Compound  Space group  System  Theory  Computed band gap [eV]  experiment
NiCoAs  P4/nmm, #129  -  DFT (LDA)  0.0  -
CSe2  P42/mnm  at 0.5 GPa  DFT (LDA)  1.6  -
Sc4PdPt2Ga  R-3m  -  DFT (LDA)  0.0  -
D03 triiron aluminide  -  -3.6% axial strain along [111] at fixed cross-section  hybrid DFT (HSE06)  0.0  unstrained Fe3Al (Fm-3m): band gap = 0 eV (metallic, no gap)
Pb3Ge7  I-4m2, #119  using the Sn3Ge7 cell parameters  DFT (r2SCAN)  0.0  -
gurimite (barium orthovanadate)  -  uniaxially strained by +1% along [1-100]  hybrid DFT (HSE06)  5.3  unstrained Ba3V2O8 (R-3m): band gap = 3.57 eV (powder, UV-vis diffuse reflectance)
SnMo2Se6  Cm, #8  ε_biax = -2.4% in the (001) plane, all other strains zero  r2SCAN+D3(BJ)  0.0  -
SnIBr2  C2/m, #12  -  mBEEF  2.3  -